DFT results

compound  space group  system  theory  result  measured
Ge1 Se2 Sn2 Te1  P3m1  -  PET-OMAD-S (machine-learned potential)  lowest optical phonon frequency at Γ (imaginary shown as negative) 48.63 cm-1  -
Br1 Ca4 I1 N2  R3̄m  -  TM  calculated minimum direct band gap 2.330 eV  -
RuO2  P42/mnm  -  revTPSS  enthalpy of formation -1.0 eV atom⁻¹  formation enthalpy -305.1 kJ/mol (298 K, Kubaschewski thermochemical tables)
In4 N3 P1  Cm  -  r²SCAN  calculated density 6.183 g/cm³; avg. NN distance rNN 2.223 angstrom; a 13.62 angstrom; unit cell dimension b 3.700 angstrom; unit cell dimension c 6.393 angstrom; β angle of the conventional unit cell 117.5 degrees  -
Mo2 Ta1  P4/nmm  -  r²SCAN  enthalpy of formation -0.1 eV atom⁻¹  -
yttrium(III) sulfide (Y₂S₃)  Fddd  -  HSE06  calculated minimum direct band gap 2.797 eV  Y2S3 (monoclinic, P21/m): band gap 2.58 eV
Cd1 Pb3 S1 Se3  Cm  -  r²SCAN  directionally averaged hole effective mass (harmonic mean) 0.263 m_0  -
Al1 In3 O6  P6̄m2  uniaxial [112̄0] strain of +1.6%, laterally clamped  evGW0@r2SCAN  calculated minimum direct band gap 3.166 eV  -
discandium carbide (Sc₂C)  P3̄m1  (0001) biaxial strain, ε = -0.5%  WC  near-Fermi-level density of states (DOS, window half-width ≈ 0.2 eV) 0.894 states/eV per atom; mean Fermi speed 2.135 10⁵ m/s; strain energy Es 0.659 meV/atom; half-trace of the in-plane stress tensor (compression negative) -1.297 GPa  -
Ca1 Cu1 Ir1 Zn1  R3m  -  PBEsol  enthalpy of formation -0.2 eV atom⁻¹  -
Hf5Te  C2/m  -  SOGGA  near-Fermi-level density of states (DOS, window half-width ≈ 0.2 eV) 0.973 states/eV per atom  -
Ir1 Mo2 Rh1  Pmm2  -  PBEsol  lowest optical phonon frequency at Γ (imaginary shown as negative) 94.12 cm-1; total EPC strength λ 0.470; average distance an electron travels between collisions at room temperature 7.108 nm  -